gamma-lithium orthovanadate, +3% uniaxial strain along [001] | r2SCAN | lattice constant a 10.73 Å | lattice constant b 6.252 Å | lattice constant c 5.199 Å | density 2.584 g/cm³ | mean distance to the nearest neighbour 1.803 Å | shortest distance from O to its first shell of neighbours 1.712 Å
monoclinic Mo1 S1 Se4 Te3 W3 (space group Pm) | PBE+D3(BJ) | lattice constant a 5.758 Å | lattice constant b 3.340 Å | lattice constant c 13.15 Å | density 9.052 g/cm³ | mean distance to the nearest neighbour 2.548 Å | β of the conventional cell 90.32 °
half-Heusler yttrium platinum bismuthide | PBEsol | lattice constant a 6.644 Å | density 11.16 g/cm³ | mean distance to the nearest neighbour 2.877 Å [observed: a = 6.651 Å (single crystal)]
Ni2Zn3Si (space group Fd-3m) | PBE | lattice constant a 10.72 Å [observed: a = 10.718 Å (eta (unfilled Ti2Ni type))]
trigonal Cd1 Mg2 O6 Zn3 (space group P3m1), +1.2% biaxial strain in the (11-20) plane | PBEsol | lattice constant a 3.071 Å | lattice constant c 15.21 Å | density 6.122 g/cm³ | mean distance to the nearest neighbour 2.143 Å | shortest distance from Mg to its first shell of neighbours 2.109 Å | longest distance from Mg to its first shell of neighbours 2.146 Å
HfSSe (space group C2/m), at 4.5 GPa | PBE+D3(BJ) | lattice constant a 12.84 Å | lattice constant b 3.580 Å | lattice constant c 6.192 Å | density 7.658 g/cm³ | mean distance to the nearest neighbour 2.553 Å | shortest distance from Hf to its first shell of neighbours 2.515 Å
orthorhombic PZT 50/50 (Pb₂ZrTiO₆) (space group Amm2) | PBE | lattice constant a 4.014 Å | lattice constant b 8.008 Å | lattice constant c 8.929 Å | density 7.516 g/cm³ | mean distance to the nearest neighbour 2.033 Å
hexagonal N6 Nb1 Ta4 V1 (space group P6̄) | r2SCAN | lattice constant a 5.174 Å | lattice constant c 5.747 Å | density 11.86 g/cm³ | mean distance to the nearest neighbour 2.068 Å | shortest distance from V to its first shell of neighbours 2.127 Å | longest distance from V to its first shell of neighbours 2.127 Å
orthorhombic yttrium tantalate (YTaO₄) (space group Pmn2₁) | PBEsol | lattice constant a 3.985 Å | lattice constant b 6.556 Å | lattice constant c 9.967 Å | density 4.257 g/cm³ | mean distance to the nearest neighbour 1.938 Å [observed: YTaO4 (phase not stated): density = 7.5 g/cm³ (Nb-activated phosphor)]
Mn4GaAlB4 (space group Cmmm) | PBEsol | lattice constant a 2.881 Å | lattice constant b 11.09 Å | lattice constant c 5.618 Å | density 6.656 g/cm³ | mean distance to the nearest neighbour 1.998 Å | shortest distance from Mn to its first shell of neighbours 2.115 Å
monoclinic Ge1 N4 Si1 Zn2 (space group Pc), -1% uniaxial strain along [001] | PBE | lattice constant a 5.152 Å | lattice constant b 5.408 Å | lattice constant c 8.130 Å | density 5.384 g/cm³ | mean distance to the nearest neighbour 1.843 Å | shortest distance from N to its first shell of neighbours 1.751 Å
tetragonal O6 Sr2 Ti1 Zr1 (space group P4mm), at 6 GPa | PBEsol | lattice constant a 5.582 Å | lattice constant c 4.036 Å | density 5.417 g/cm³ | mean distance to the nearest neighbour 2.070 Å | shortest distance from O to its first shell of neighbours 1.825 Å | longest distance from O to its first shell of neighbours 2.049 Å
tetragonal Ge1 Hf1 O8 Si1 Ti1 (space group I4̄m2), at 10 GPa | PBEsol | lattice constant a 6.365 Å | lattice constant c 6.117 Å | density 6.098 g/cm³ | mean distance to the nearest neighbour 1.754 Å | shortest distance from Ti to its first shell of neighbours 1.764 Å | longest distance from Ti to its first shell of neighbours 1.764 Å
monoclinic Ge1 O7 Si1 Y2 (space group C2/m), -1% uniaxial strain along [100] | PBEsol | lattice constant a 10.57 Å | lattice constant b 9.111 Å | lattice constant c 6.909 Å | density 4.381 g/cm³ | mean distance to the nearest neighbour 1.787 Å | shortest distance from Ge to its first shell of neighbours 1.735 Å
trigonal Bi3 S2 Sb3 Se4 (space group P3m1), at 1.5 GPa | r2SCAN+D3(BJ) | lattice constant a 4.072 Å | lattice constant c 22.50 Å | density 7.051 g/cm³ | mean distance to the nearest neighbour 2.826 Å | shortest distance from Se to its first shell of neighbours 2.806 Å | longest distance from Se to its first shell of neighbours 3.057 Å
gamma-gallium selenide | r2SCAN+D3(BJ) | lattice constant a 3.754 Å | lattice constant c 24.09 Å | density 5.040 g/cm³ | mean distance to the nearest neighbour 2.443 Å [observed: a = 3.755, c = 23.91 Å (γ (3R)); GaSe (hexagonal, layered): density = 5.03 g/cm³]
orthorhombic Cr1 Cs1 O3 Rb1 (space group Cmce) | PBE+U | lattice constant a 5.977 Å | lattice constant b 12.63 Å | lattice constant c 13.66 Å
orthorhombic Ba1 Co1 O1 S1 (space group Cmcm), no spin | PBEsol | lattice constant a 3.831 Å | lattice constant b 12.29 Å | lattice constant c 6.019 Å | density 5.727 g/cm³ | mean distance to the nearest neighbour 2.189 Å [observed: Ba1 Co1 O1 S1 (Cmcm): a = 3.988, b = 12.755, c = 6.107 Å (X-ray powder diffraction, on the paper's own axes)]
tetragonal Ag1 I1 O4 (space group I4̄2m), +2.4% biaxial strain in the (001) plane | PBE+D3(BJ) | lattice constant a 5.345 Å | density 4.964 g/cm³ | strain normal to the (001) plane -2.949 % [observed: unstrained Ag1 I1 O4 (I41/a): density = 5.57 g/cm³]
orthorhombic Hf1 N3 V1 Zr1 (space group Imm2) | PBEsol | lattice constant a 3.117 Å | lattice constant b 4.432 Å | lattice constant c 9.312 Å | density 9.363 g/cm³ | mean distance to the nearest neighbour 2.169 Å | shortest distance from N to its first shell of neighbours 2.154 Å
rhombohedral C1 N1 Ta1 Zr1 (space group R3m), +3% biaxial strain in the (0001) plane | PBE | lattice constant a 3.305 Å | lattice constant c 15.48 Å | density 10.15 g/cm³ | mean distance to the nearest neighbour 2.274 Å | shortest distance from Zr to its first shell of neighbours 2.323 Å | longest distance from Zr to its first shell of neighbours 2.360 Å
rhombohedral Ca3 In1 Ni1 O6 (space group R3̄c) | PBE+U | lattice constant a 9.263 Å | lattice constant c 11.02 Å
orthorhombic Ge1 Ni2 Si1 (space group Pmn2₁), +1.5% biaxial strain in the (001) plane | PBE | lattice constant a 3.445 Å | lattice constant b 5.421 Å | lattice constant c 5.629 Å | density 6.889 g/cm³ | mean distance to the nearest neighbour 2.333 Å | shortest distance from Ge to its first shell of neighbours 2.381 Å
TbNi4As2 (space group P42/mnm) | PBE | lattice constant a 7.244 Å | lattice constant c 3.782 Å
orthorhombic Co1 Ge2 Ni1 (space group Pmc2₁), +2% biaxial strain in the (100) plane | PBE | lattice constant a 3.317 Å | lattice constant b 6.062 Å | lattice constant c 5.405 Å | density 8.033 g/cm³ | mean distance to the nearest neighbour 2.350 Å | shortest distance from Ni to its first shell of neighbours 2.360 Å
β-lithium metatitanate | PBE | lattice constant a 5.088 Å | lattice constant b 8.836 Å | lattice constant c 9.800 Å | density 3.362 g/cm³ | mean distance to the nearest neighbour 2.009 Å | β of the conventional cell 100.3 ° [observed: a = 5.049, b = 8.807, c = 9.715 Å (powder X-ray diffraction, on the paper's own axes), density = 3418 kg/m³]
orthorhombic Ge1 O6 Pb2 Zr1 (space group Amm2), -1.2% biaxial strain in the (100) plane | PBEsol | lattice constant a 7.677 Å | lattice constant b 5.790 Å | lattice constant c 5.976 Å | density 8.430 g/cm³ | mean distance to the nearest neighbour 1.992 Å | shortest distance from Pb to its first shell of neighbours 2.433 Å
tetragonal La2 O10 Ti3 Zn1 (space group I4̄m2), +0.8% biaxial strain in the (110) plane | PBE | lattice constant a 3.845 Å | lattice constant c 27.62 Å | density 5.260 g/cm³ | mean distance to the nearest neighbour 1.994 Å | shortest distance from O to its first shell of neighbours 1.806 Å | longest distance from O to its first shell of neighbours 1.981 Å
Cu3Au-type TaIr₃ | PBE | lattice constant a 3.922 Å | density 20.86 g/cm³ | mean distance to the nearest neighbour 2.773 Å [observed: a = 3.886 Å (diffraction), density = 20.6 g/cm³ (approximate)]
monoclinic S2 Se1 Sn4 Te1 (space group Pm), -1.5% biaxial strain in the (001) plane | rev-vdW-DF2 | lattice constant a 4.500 Å | lattice constant b 4.105 Å | lattice constant c 23.37 Å | density 5.737 g/cm³ | mean distance to the nearest neighbour 2.728 Å | shortest distance from Se to its first shell of neighbours 2.764 Å
rhombohedral C5 Mo1 Ti2 Zr2 (space group R3m), -1.5% biaxial strain in the (0001) plane | PBEsol | lattice constant a 3.099 Å | lattice constant c 38.95 Å | density 6.679 g/cm³ | mean distance to the nearest neighbour 2.186 Å | shortest distance from Ti to its first shell of neighbours 2.160 Å | longest distance from Ti to its first shell of neighbours 2.175 Å
NiCuAl2 (space group P4/mmm), +1% biaxial strain in the (001) plane | PBE | lattice constant a 2.957 Å | lattice constant c 5.841 Å | density 5.730 g/cm³ | mean distance to the nearest neighbour 2.532 Å | shortest distance from Ni to its first shell of neighbours 2.514 Å | longest distance from Ni to its first shell of neighbours 2.514 Å